Calculated properties

[r2SCAN+rVV10] AlB2-type niobium diboride in P6/mmm: volume per atom = 9.2 Å^3/atom
[PBE0] alpha-phosphorus sesquisulfide in Pnma (remark: it relaxed far from the starting structure): calculated band-gap energy = 4.53 eV
[HSE06] orthorhombic BrCdHgS in Cmmm: calculated band-gap energy = 0.00 eV; vs measured: BrCdHgS (orthorhombic): band gap 2.41 eV
[PBE0] LiBaF3 in Pm-3m: E_form = -3.65 eV atom⁻¹
[vdW-DF3-opt2] α-strontium phosphate: unit cell dimension a = 5.381 Å, c-axis length = 19.792 Å; vs measured: a = 5.39, c = 19.785 Å (diffraction)
[r2SCAN+rVV10] orthorhombic BeSiN2 in Pna21: compression modulus = 238 GPa
[HSE06 with spin-orbit coupling] cadmoindite (cadmium indium sulfide), r²SCAN-relaxed geometry: calculated direct band gap = 2.32 eV; vs measured: smallest direct gap 2.62 eV (spinel, 300 K, allowed transition, optical)
[rVV10] orthorhombic ClO3PbV in Pnma: volume per atom = 16.2 Å^3/atom
[r2SCAN+rVV10] rock-salt BaO in Fm-3m: volume per atom = 21.0 Å^3/atom
[r2SCANh] Bi2Fe4O9 in Pbam: calculated direct band gap = 3.02 eV; vs measured: Bi2Fe4O9 (Pbam): smallest direct gap 2.8 eV (film, optical)
[optB86b-vdW] rock-salt lead telluride: unit cell dimension a = 6.505 Å; vs measured: a = 6.461 Å (X-ray powder diffraction)
[r2SCAN0] monoclinic copper germanium sulfide in Cc: volume per atom = 18.3 Å^3/atom